Calculated properties

cubic NbOSc$_3$ (Pm$\bar{3}$m, cubic); WC; density of states within about 0.4 eV of the Fermi level 1.099 states/eV per atom
orthorhombic Ag$_5$Si (Amm2, orthorhombic); HSE12; density of states within about 0.4 eV of the Fermi level 0.271 states/eV per atom
Ta3AlC2 (P63/mmc), +1.5% uniaxial strain along [1-100]; N12; density of states within about 0.4 eV of the Fermi level 0.218 states/eV per atom
NiPdSi4 (P4/mmm); WC (remark: doubtful); density of states within about 0.4 eV of the Fermi level 0.310 states/eV per atom
WSi5C6 (P3m1); vdW-DF-cx; density of states within about 0.4 eV of the Fermi level 0.180 states/eV per atom
monoclinic Al$_4$GaInPd$_4$ (C2/m, monoclinic); GGA-PBEsol; density of states within about 0.4 eV of the Fermi level 0.258 states/eV per atom; shear modulus (Hill average) 58.53 GPa; Young's modulus (Hill average) 153.3 GPa; highest zone-centre vibration of the computed cell 333.6 cm⁻¹; energy of mixing from Pd2GaAl2 and Pd2InAl2 in the P-3m1 structure 3.796 meV/atom; Poisson's ratio (Hill average) 0.309
monoclinic MoTa$_5$ (P2/m, monoclinic); HSE; density of states within about 0.4 eV of the Fermi level 0.894 states/eV per atom
Mn3Pt (Pm-3m); optB86b-vdW; density of states within about 0.4 eV of the Fermi level 1.373 states/eV per atom; spin polarisation near the Fermi level 10.76 %; largest spin moment on one atom 0.625 μB [measured: ordered moment = 3 μB (for Mn, give or take 0.3, at 77 K, by neutron diffraction, on a powder)]
cubic AuCo$_4$Ti (F$\bar{4}$3m, cubic); r²SCAN (remark: doubtful); density of states within about 0.4 eV of the Fermi level 0.974 states/eV per atom; spin polarisation near the Fermi level -52.09 %; largest spin moment on one atom 1.853 μB
GeC (Ama2); HISS; density of states within about 0.4 eV of the Fermi level 0.166 states/eV per atom; highest zone-centre vibration of the computed cell 1426 cm⁻¹
tetragonal CuMoNiTi$_3$ (I4/mmm, tetragonal), +2% biaxial strain parallel to (110); LDA (VWN); density of states within about 0.4 eV of the Fermi level 1.153 states/eV per atom
BaPdSiGe2 (Fmm2); HSE12+SOC; density of states within about 0.4 eV of the Fermi level 0.296 states/eV per atom
rhombohedral CdY (R$\bar{3}$m, rhombohedral); r²SCAN; density of states within about 0.4 eV of the Fermi level 0.801 states/eV per atom
hexagonal B$_2$Ti; r²SCAN; density of states within about 0.4 eV of the Fermi level 0.135 states/eV per atom; Drude plasma energy (mean over directions) 3.705 eV; Drude plasma energy (in the basal plane) 3.797 eV; resistivity times mean free path, ρλ (mean over directions) 22.78 10⁻¹⁶ Ω m²; resistivity times mean free path, ρλ (in the basal plane) 20.92 10⁻¹⁶ Ω m²; resistivity times mean free path, ρλ (along c) 27.70 10⁻¹⁶ Ω m²
cubic perovskite FeO$_3$Sr (Pm$\bar{3}$m, cubic); HSE; density of states within about 0.4 eV of the Fermi level 0.078 states/eV per atom; spin polarisation near the Fermi level 98.74 %; largest spin moment on one atom 3.638 μB [measured: ordered moment = 2.7 μB (cubic perovskite, for Fe, spiral order, near-stoichiometric oxygen)]
cubic Al$_3$Pb (Pm$\bar{3}$m, cubic); GGA-PBEsol (remark: doubtful); density of states within about 0.4 eV of the Fermi level 0.481 states/eV per atom
tetragonal BaNi$_2$O$_7$Pb$_2$ (I4/mmm, tetragonal), keeping the BaNi$_2$Sn$_2$O$_7$ lattice; GGA-PBEsol; density of states within about 0.4 eV of the Fermi level 0.286 states/eV per atom; spin polarisation near the Fermi level 8.98 %; largest spin moment on one atom 1.403 μB
rhombohedral Re$_4$S$_4$Se$_3$Te (R3m, rhombohedral); vdW-DF3-opt1; density of states within about 0.4 eV of the Fermi level 0.152 states/eV per atom; energy of mixing from ReSTe and ReSSe in the F-43m structure 8.667 meV/atom
Mg3Cd3Zn4Sn2 (I4/mmm); WC; density of states within about 0.4 eV of the Fermi level 0.329 states/eV per atom
trigonal CNNbTa (P31m, trigonal); GGA-PBEsol; density of states within about 0.4 eV of the Fermi level 0.381 states/eV per atom; shear modulus (Hill average) 146.6 GPa; Young's modulus (Hill average) 376.3 GPa; elastic constant C11 455.4 GPa; elastic constant C12 225.8 GPa; elastic constant C13 155.3 GPa
tetragonal Ni$_4$OSe$_3$ (I$\bar{4}$2m, tetragonal); AM05; density of states within about 0.4 eV of the Fermi level 0.888 states/eV per atom
MnIr4 (I4/m); HSE (remark: not the ground state); density of states within about 0.4 eV of the Fermi level 0.571 states/eV per atom; spin polarisation near the Fermi level 20.68 %; largest spin moment on one atom 4.100 μB
Nb3TeSe8 (C2/m); r2SCAN+D3(BJ); density of states within about 0.4 eV of the Fermi level 0.516 states/eV per atom; highest zone-centre vibration of the computed cell 287.6 cm⁻¹
Ni2BiPTe2 (Pm); revTPSS; density of states within about 0.4 eV of the Fermi level 0.470 states/eV per atom